DFT results

Calculations on NbW$_2$Ge$_2$Si$_4$ in Fmm2 (-1.5% uniaxial strain along [010]) with PBEsol yield a V/N of 14 Å^3/atom.
With r2SCAN, we obtain for EuPdRuGe$_2$ in I-4m2 a largest on-site spin moment of 6.451 μB.
With PBEsol, we obtain for Cs$_2$BaPb$_2$Te$_4$ in C2/m (+1.2% shear strain between [001] and [010]) an electron effective mass of 0.25 mₑ.
With PBEsol, we obtain for KErO2 in R-3m (-0.8% uniaxial strain along [0001]) a magnetic moment of 0.8 μB/atom.
With MACE-MPA-0 (machine-learned potential), we obtain for BaBi$_2$Se$_6$ in P-31m a minimum optical phonon frequency ω$_{min}$ at the Γ point (imaginary modes negative) of -82.01 1/cm.
Calculations on orthorhombic yttrium chromite with r2SCAN (remark: not the ground state) yield a maximum first-shell bond length around yttrium of 2.656 Å.
Calculations on In$_2$Al$_4$P$_3$Sb$_3$ in P3m1 with PBEsol yield a formation enthalpy of -0.2 eV per atom.
Calculations on BaYSe$_2$H in P4/mmm (on the lattice of BaYSe2F) with CAM-B3LYP yield a calculated E$_g$ (direct) of 5.531 eV.
With HSE06@PBE, we obtain for Ca$_2$MgSO$_6$ in Fm-3m a calculated energy band gap of 4.9 eV.
With r2SCAN, we obtain for V$_4$MoGe$_3$ in I4/mcm an elastic stiffness coefficient c$_{33}$ of 343.1 GPa, an elastic stiffness coefficient c$_{44}$ of 93.71 GPa, an isotropic Poisson ratio (VRH) of 0.258, an aggregate compressional wave velocity V$_P$ of 6.722 km/s, an aggregate shear-wave velocity V$_S$ of 3.840 km/s and a θ$_D$ from the mean sound velocity of 527.0 K.
Calculations on Ca$_2$GeF$_8$ in C2/m with r2SCAN yield an electron effective mass of 0.74 mₑ.
With PBE, we obtain for V8MnAu2Al in Pmmm a largest on-site spin moment of 2.730 μB.
With SevenNet-0 (machine-learned potential), we obtain for ZnY$_2$SiN$_4$ in I-42m a V/N of 15 Å^3/atom.
With HSE06, we obtain for V$_8$CrMo in C2/m (remark: doubtful: it relaxed to a cell whose proportions differ from the given one's by over 8%) a formation enthalpy of 0.0 eV per atom.
With PET-OMat-S (machine-learned potential), we obtain for AgHg$_2$InSe$_2$S$_2$ in Pc a formation enthalpy of -0.3 eV per atom.
Calculations on Hf$_3$Zr$_3$VBi$_2$ in P-62m with LDA yield a D(E) averaged from about 0.2 eV below to about 0.2 eV above E$_F$ of 0.851 states/eV per atom.
Calculations on Au7Ni in I4/mmm with PBEsol yield a minimum optical phonon frequency ω$_{min}$ at the Γ point (imaginary modes negative) of 60.81 1/cm.
Calculations on BaMgInGa2 in F222 with PET-OMat-S (machine-learned potential) (remark: without LO-TO splitting) yield a maximum zone-center phonon frequency (no LO-TO splitting) of 217 1/cm.
Calculations on PtTi$_4$Al$_5$ in P4/m with EAM (force field) (remark: doubtful: it relaxed to a cell whose proportions differ from the given one's by over 8%) yield a V/N of 17 Å^3/atom.
Calculations on Rh$_6$Cu$_3$AlIn$_2$ in C2/m with PET-OMat-S (machine-learned potential) yield a minimum optical phonon frequency ω$_{min}$ at the Γ point (imaginary modes negative) of 53.48 1/cm.
With AM05, we obtain for CdSnZn2Te4 in I-4 a directionally averaged hole effective mass (harmonic mean) of 0.505 mₑ.
With SG4, we obtain for Cd$_4$HgZnTe$_6$ in P3m1 an elastic stiffness coefficient c$_{13}$ of 28.55 GPa, an elastic stiffness coefficient c$_{33}$ of 73.83 GPa, an elastic stiffness coefficient c$_{44}$ of 11.63 GPa, an isotropic Poisson ratio (VRH) of 0.351, an aggregate compressional wave velocity V$_P$ of 3.126 km/s and an aggregate shear-wave velocity V$_S$ of 1.497 km/s.
Calculations on CaMgPF in P4/nmm with SCAN+rVV10 yield a formation enthalpy of -2.2 eV per atom.
Experiment gives SrTiO3 (Pm-3m) a volume of 11.91 Å³/atom (diffraction). Calculations on SrTiO$_3$ (strontium titanate) in R-3c with HSE06 yield a V/N of 12 Å^3/atom.
With HSE06, we obtain for Li$_2$Ba$_2$BiSb in Imma (-1% biaxial strain in the (001) plane) a calculated E$_g$ (direct) of 0.684 eV, a strain energy per atom of 1.339 meV per atom and a mean biaxial stress (tension positive) of -0.622 GPa.
With PBEsol, we obtain for Pb$_3$MgSnSe$_5$ in R3m a V/N of 26 Å^3/atom.
With r2SCAN, we obtain for CeCoSb2 in P4/nmm (+1.6% biaxial strain in the (110) plane, other dimensions held) a D(E) averaged from about 0.2 eV below to about 0.2 eV above E$_F$ of 1.000 states/eV per atom, a spin polarisation near the Fermi level of 35.68 % and a largest on-site spin moment of 1.201 μB.
As measured, unstrained V3B2 (P4/mbm) has a band gap of 0 eV (metallic, no gap). Calculations on V$_3$B$_2$ in P4/mbm (+1.6% biaxial strain in the (001) plane) with r2SCAN yield a calculated energy band gap of 0.0 eV.
With TM, we obtain for CoNiAgAl$_3$ in I4/mmm (I4/mmm order with 100% unlike pairs) a D(E) averaged from about 0.4 eV below to about 0.4 eV above E$_F$ of 0.519 states/eV per atom.
Calculations on LiSr$_2$CuO$_4$ in P4/mmm with vdW-DF2 yield a V/N of 14 Å^3/atom.
With LDA, we obtain for Au$_2$SnS$_2$Se in Cmc2$_1$ an electron effective mass of 0.27 mₑ.
With PBEsol, we obtain for Zn$_2$SiTe$_4$ in I-42m a θ$_D$ from the mean sound velocity of 200.3 K.